{"compound": "Nb6C5N", "space_group": "P-31m", "method": "PBEsol", "volume per atom [A^3/atom]": 10.9}
{"compound": "CrPt6Mn", "space_group": "P4/mmm", "method": "PBEsol+DMFT", "largest persistent d-electron local moment in the paramagnet [μB]": 3.909, "maximum instantaneous local moment of a d shell [μB]": 4.021}
{"compound": "AlB2-type chromium diboride", "space_group": "P6/mmm", "system": "biaxially strained by +2% in the (0001) plane", "method": "WC", "calculated E_gap [eV]": 0.00, "experimental value": "unstrained CrB2 (P6/mmm): band gap 0 eV (a metal, no gap)"}
{"compound": "dolomite (CaMgC2O6)", "system": "under uniaxial strain of -0.8% in the [11-20] direction", "method": "PBEsol", "static k value": 7.9, "experimental value": "unstrained CaMgC2O6 (dolomite, R-3): static permittivity 6.8 (mean value for natural mineral)"}
{"compound": "elemental chlorine", "space_group": "Cmce", "system": "external pressure of 3 GPa", "method": "rev-vdW-DF2", "remark": "without LO-TO splitting", "top zone-centre optical mode [1/cm]": 447, "experimental value": "Cl (Cmce) at ambient pressure: highest zone-centre phonon 539 cm⁻¹ (Raman spectroscopy)"}
{"compound": "Ni8Zn", "space_group": "I4/mmm", "system": "under uniaxial strain of +1% in the [110] direction", "method": "HSE06", "density of states N(E) averaged over approximately E_F ± 0.2 eV [states/eV per atom]": 0.232, "spin polarization near E_F [%]": -7.01, "maximum site-projected spin moment [μB]": 0.799}
{"compound": "tin(IV) sulfide", "space_group": "P2_1/c", "method": "r2SCAN+rVV10", "reciprocal of the direction-averaged inverse hole effective mass [m₀]": 0.780}
{"compound": "GdAg2In", "space_group": "Fm-3m", "method": "vdW-DF-cx+U+SOC", "net magnetization [Bohr magnetons per atom]": 1.79}